{"formula": "fcc palladium", "case": "neutral monovacancy, 27-atom cell, from the pure elements", "measured": "Pd (Fm-3m): vacancy formation energy 1.85 eV (by positron annihilation)", "xc": "DFT (PBEsol)", "E_form [eV]": 1.55}
{"formula": "TiNbCN", "sg": "I-4m2, No. 119", "xc": "DFT-LDA", "enthalpy of formation [eV atom⁻¹]": -1.34}